NiGaAlO4 (space group P4122) by r2SCAN meta-GGA => largest atom-resolved magnetic moment 1.63 μ_B, saturation magnetisation μ_0M_s 0.00 T, E(lowest non-FM order) − E(FM) -5 meV per magnetic atom
Sr8Cu4Mn6O15S4 (space group C2/m) by r2SCAN+rVV10 (remark: the magnetic order is undecided) => largest atom-resolved magnetic moment 3.32 μ_B, saturation magnetisation μ_0M_s 0.17 T, abs(P(E_F)) 52 %, E(lowest non-FM order) − E(FM) -10 meV per magnetic atom
TmFe4Ge2 (space group P42/mnm) by r2SCAN meta-GGA (remark: 4f moments left out) => largest atom-resolved magnetic moment 2.67 μ_B, saturation magnetisation μ_0M_s 1.10 T, abs(P(E_F)) 33 %, E(lowest non-FM order) − E(FM) 38 meV per magnetic atom
corundum-type chromic oxide by r2SCAN+U => largest atom-resolved magnetic moment 2.40 μ_B, saturation magnetisation μ_0M_s 0.00 T, E(lowest non-FM order) − E(FM) -46.1 meV per magnetic atom [experiment: ordered moment = 2.76 μB (corundum, for Cr)]
HoFeC2 (space group Amm2) by r2SCAN meta-GGA (remark: 4f moments left out) => largest atom-resolved magnetic moment 1.66 μ_B, saturation magnetisation μ_0M_s 0.00 T, abs(P(E_F)) 0.00 %, E(lowest non-FM order) − E(FM) -17 meV per magnetic atom
manganese(III) oxychloride (space group P2_1/m) by r2SCAN+rVV10 => largest atom-resolved magnetic moment 3.23 μ_B, saturation magnetisation μ_0M_s 0.00 T, E(lowest non-FM order) − E(FM) -51 meV per magnetic atom
MnCo3Ga2 (space group P4/nmm) by r2SCAN meta-GGA => largest atom-resolved magnetic moment 3.14 μ_B, saturation magnetisation μ_0M_s 0.00 T, abs(P(E_F)) 0.00 %, E(lowest non-FM order) − E(FM) -14 meV per magnetic atom
Nb2Fe3Ir (space group P6_3/mmc) by r2SCAN meta-GGA => largest atom-resolved magnetic moment 2.71 μ_B, saturation magnetisation μ_0M_s 0.00 T, abs(P(E_F)) 0.00 %, E(lowest non-FM order) − E(FM) -64 meV per magnetic atom
Ba2LaCu2CoO7 (space group Pmmm) by r2SCAN meta-GGA => largest atom-resolved magnetic moment 2.02 μ_B, saturation magnetisation μ_0M_s 0.00 T, abs(P(E_F)) 0.00 %, E(lowest non-FM order) − E(FM) -8 meV per magnetic atom
argentic fluoride (space group Pbcn) by r2SCAN+rVV10 => largest atom-resolved magnetic moment 0.47 μ_B, saturation magnetisation μ_0M_s 0.00 T, E(lowest non-FM order) − E(FM) -58 meV per magnetic atom [experiment: AgF2 (orthorhombic, Pbca): ordered moment = 0.66 μB (for Ag, 4.2 K)]
Ti6HgBi (space group Pm-3) by r2SCAN meta-GGA => largest atom-resolved magnetic moment 0.52 μ_B, saturation magnetisation μ_0M_s 0.00 T, abs(P(E_F)) 0.00 %, E(lowest non-FM order) − E(FM) -11 meV per magnetic atom
AuAl35N36 (space group P3m1) by r2SCAN meta-GGA (remark: the magnetic order is undecided) => largest atom-resolved magnetic moment 0.46 μ_B, saturation magnetisation μ_0M_s 0.03 T, abs(P(E_F)) 100 %, E(lowest non-FM order) − E(FM) 0.0 meV per magnetic atom
Cu5Sc5O13 (space group P1) by r2SCAN meta-GGA => largest atom-resolved magnetic moment 0.56 μ_B, saturation magnetisation μ_0M_s 0.00 T, E(lowest non-FM order) − E(FM) -4 meV per magnetic atom
ZrTiAs (space group Pnma) by r2SCAN+rVV10 (remark: the magnetic order is undecided) => largest atom-resolved magnetic moment 0.41 μ_B, saturation magnetisation μ_0M_s 0.00 T, abs(P(E_F)) 0.00 %, E(lowest non-FM order) − E(FM) -2 meV per magnetic atom
GdCl2 (space group P63/mmc) by r2SCAN+rVV10 (remark: the magnetic order is undecided) => largest atom-resolved magnetic moment 7.30 μ_B, saturation magnetisation μ_0M_s 1.20 T, E(lowest non-FM order) − E(FM) 0.0 meV per magnetic atom
Sr2LaFe3O9 (space group P-3m1) by r2SCAN meta-GGA => largest atom-resolved magnetic moment 3.53 μ_B, saturation magnetisation μ_0M_s 0.00 T, E(lowest non-FM order) − E(FM) -37 meV per magnetic atom [experiment: Sr2LaFe3O9 (P-3c1): ordered moment = 3.28 μB (for Fe, 5 K, neutron powder diffraction)]
NiGa7Mo8O32 (space group Fmm2) by r2SCAN+U => largest atom-resolved magnetic moment 1.66 μ_B, saturation magnetisation μ_0M_s 0.00 T, E(lowest non-FM order) − E(FM) -12 meV per magnetic atom
KFeH4P4O14 (space group P-1) by r2SCAN+rVV10 => largest atom-resolved magnetic moment 4.01 μ_B, saturation magnetisation μ_0M_s 0.00 T, E(lowest non-FM order) − E(FM) -4 meV per magnetic atom
Na3Mn2SbO6 (space group C2/m) by r2SCAN meta-GGA => largest atom-resolved magnetic moment 4.21 μ_B, saturation magnetisation μ_0M_s 0.00 T, E(lowest non-FM order) − E(FM) -30 meV per magnetic atom
Sc16CrGe15O56 (space group R-3m) by r2SCAN meta-GGA (remark: the magnetic order is undecided) => largest atom-resolved magnetic moment 1.66 μ_B, saturation magnetisation μ_0M_s 0.03 T
HfMn3 (space group P3m1) by DFT (PBEsol) => largest atom-resolved magnetic moment 2.99 μ_B, saturation magnetisation μ_0M_s 0.00 T, abs(P(E_F)) 0.00 %, E(lowest non-FM order) − E(FM) -25 meV per magnetic atom
barium nickel tungstate (space group Fm-3m) by r2SCAN meta-GGA => largest atom-resolved magnetic moment 1.68 μ_B, saturation magnetisation μ_0M_s 0.00 T, E(lowest non-FM order) − E(FM) -21 meV per magnetic atom [experiment: ordered moment = 2.3 μB (perovskite, for Ni, neutron diffraction)]
perovskite lutetium nickelate (space group Pnma) by r2SCAN+rVV10 => largest atom-resolved magnetic moment 1.32 μ_B, saturation magnetisation μ_0M_s 0.23 T, E(lowest non-FM order) − E(FM) 12 meV per magnetic atom [experiment: ordered moment = 1.4 μB (for Ni, the larger of two Ni sites' moments, at 2 K, by neutron diffraction, on a powder)]
Fe5IrSi2 (space group P-4m2) by r2SCAN meta-GGA => largest atom-resolved magnetic moment 2.82 μ_B, saturation magnetisation μ_0M_s 1.46 T, abs(P(E_F)) 26 %, E(lowest non-FM order) − E(FM) 53 meV per magnetic atom